Computed values

At the SevenNet-0 (machine-learned potential) level, In substituting for Ir in L12 TaIr3 (Pm-3m) (1 in 24) shows a substitution energy of 1.55 eV. According to PBEsol+DMFT, TiVCoAl (F4̄3m) has a largest lasting moment of a d shell in the paramagnet of 2.543 μB and a largest instantaneous moment of a d shell of 2.910 μB. At the r2SCAN level, rhombohedral neodymium oxyfluoride (0001) (6.5 Å thick layer) shows an ionization energy of 5.18 eV. At the r2SCAN level, a cadmium-on-ruthenium substitution (site 1 of 3) in Ru₇B₃ (P6₃mc) (1 out of 28) shows a density of states within about 0.4 eV of the Fermi level of 0.809 states/eV per atom. At the HSE06+D3 level, a sheet of ZrSe2 (P63mc) (2 layers) shows an ionization energy of 6.18 eV. Measurements on ZrSe2 (P-3m1) find an ionisation energy of 6.12 eV (single crystal, (001) face, photoemission). At the PBEsol level, Y₅AsSb₄ (100) (I4/mmm) (4.3 Å thick layer) shows an electron affinity of 3.78 eV. At the rVV10 level, Sc2Sb2Se3Te3 (Cm) shows a theoretical smallest direct gap of 0.555 eV. According to HSE06+D3(BJ), a neutral missing hafnium atom (next to 4 S and 2 Se) in Hf₃TaS₂Se₆ (P2/m) (36-atom supercell, elemental reference states) (remark: doubtful: it includes the strain energy of another functional's geometry) has a formation energy of 6.59 eV. According to HSE06, a neutral Ge-on-P antisite in tetragonal GeP (I4mm) (32-atom cell, Ge-rich) (remark: doubtful: it includes the strain energy of another functional's geometry) has a formation energy of 0.66 eV. At the HSE06 level, Fe substituting for Ni in Ni3Ga7 (Im-3m) (1 in 12) shows a density of states within about 0.4 eV of the Fermi level of 0.255 states/eV per atom. According to HSE06, Mo substituting for Si in Zn2SiO4 (I-42d) (1 in 6) has a theoretical widest gap near the Fermi level of 2.955 eV, a theoretical gap between filled and empty levels of 1.404 eV and a net spin moment of the cell of 2 μB. Experimentally, undoped Zn2SiO4 (willemite, R-3) has a band gap of 5.4 eV. At the HSE06 level, CaPdAgZn (R3m) shows a density of states within about 0.4 eV of the Fermi level of 0.337 states/eV per atom. According to r2SCAN, CoPTe (100) (Pmn2₁) (9.0 Å thick layer) has a density of states within about 0.2 eV of the Fermi level of 0.481 states/eV per atom. At the vdW-DF-cx level, Tl2LiAgBr2Cl2 (Pmm2) shows a volume of 27.4 Å³/atom. According to r2SCAN, a neutral titanium-on-indium antisite in HfTiInN (P3̄m1) (simulation box of 32 atoms) has a mean outward shift of the defect site's first shell of neighbours of -0.008 Å and a largest shift of a host atom of 0.053 Å. At the PBEsol level, Cu₂InSe₂S (010) (Cc) (17.6 Å thick layer) shows a density of states within about 0.2 eV of the Fermi level of 0.552 states/eV per atom. At the PBEsol level, a neutral missing barium atom in Ba₂Pd₆SiAs (R3̄m) (30-atom supercell, elemental reference states) shows a formation energy of 3.69 eV. According to PET-MAD-S 1.6 (machine-learned potential), WTiSi2C4 (P3m1) has a formation energy of -0.05 eV/atom. According to PET-OMat-S (machine-learned potential), Al₂TeSe₄ (I4/m) has a lowest optical phonon at the zone centre (negative if imaginary) of 98.31 cm⁻¹. At the r2SCAN level, a neutral missing oxygen atom (next to 1 Ir) in Sc₂IrInO₈ (Cmmm) (simulation box of 24 atoms) shows a density of states within about 0.4 eV of the Fermi level of 0.456 states/eV per atom. At the PBEsol level, Sr₅Se₄Te (100) (I4/m) (14.9 Å thick layer) shows a surface energy of 0.54 J/m2. At the LDA level, Mg₅Sb (100) (Cmmm) (6.6 Å thick layer) shows a density of states within about 0.2 eV of the Fermi level of 0.428 states/eV per atom. According to HSE06, Tl₂PdBr₄ (P4/mmm) has a theoretical gap between filled and empty levels of 1.948 eV. According to r²SCAN+D3(BJ), a sheet of Sb3AsSe6 (P21/m) (2 layers) has a theoretical band gap of 0.53 eV. According to SevenNet-0 (machine-learned potential), Rh3BSn (P4/mbm) has a lowest optical phonon at the zone centre (negative if imaginary) of 39.70 cm⁻¹. At the MACE-MPA-0 (machine-learned potential) level, MoWPt₄Ni₃ (Cm) shows a formation energy of -0.25 eV/atom. According to AM05, a film, in (110) orientation, of RuCuZn₂ (thickness ≈ 8 Å, Ag substituted for the outermost Cu) has a work function of 4.41 eV. According to revPBE0, a neutral silver-on-antimony antisite in RbNaAgSb (P2₁/m) (simulation box of 32 atoms) has a largest spin moment on one atom of 0.000 μB. At the PBEsol level, neutral interstitial copper in BaCeN₂ (P6₃/mmc) (simulation box of 32 atoms) shows a largest shift of a host atom of 0.778 Å. According to PBEsol, an antimony-on-cobalt substitution in fluorite-type cobalt disilicide (Fm3̄m) (1 out of 8) has a density of states within about 0.4 eV of the Fermi level of 0.240 states/eV per atom. According to r2SCAN, Ca₂Pd₃Sb₂ (C2/m) has a volume of 21.8 Å³/atom. According to PBEsol, NbMo₆ (0001) (R3̄m) (12.7 Å thick layer) has a work function of 4.11 eV.